{"compound": "N4O2Zr5 (131) surface", "space_group": "C2/m, #12", "system": "slab: large", "method": "r2SCAN", "adsorption energy of H by r2SCAN [eV]": -0.562}
{"compound": "Sr2FeWO6", "space_group": "P21/c", "measured": "volume = 12.57 Å³/atom (diffraction)", "method": "r2SCAN+U", "volume [Å³ per atom]": 13}
{"compound": "F2Fe2OSe2Sr2", "space_group": "I4/mmm, #139", "method": "r2SCAN", "bulk modulus [GPa]": 74}
{"compound": "SrCuGa", "space_group": "P213", "system": "(201) surface", "method": "r2SCAN+rVV10", "surface energy [J/m²]": 1.0}
{"compound": "AgCdCuS4Si", "space_group": "I-4, #82", "method": "r2SCAN", "density [g/cm³]": 4.44, "energy above competing phases [meV/atom]": 11, "cohesive energy [eV/atom]": 3.64}
{"compound": "Ni-Cu-In compound Ni47Cu16In", "space_group": "I4/mmm, #139", "method": "r2SCAN", "formation energy [eV per atom]": 0.1}
{"compound": "TiNb2N4", "space_group": "Cmcm", "method": "r2SCAN", "density [g/cm³]": 6.49, "energy above competing phases [meV/atom]": 142, "cohesive energy [eV/atom]": 6.48, "states at Fermi level [per eV per atom]": 0.32}
{"compound": "niobium ruthenium boride Nb7Ru6B8", "space_group": "P6/m, #175", "method": "r2SCAN", "magnetic moment [μB per atom]": 0.0}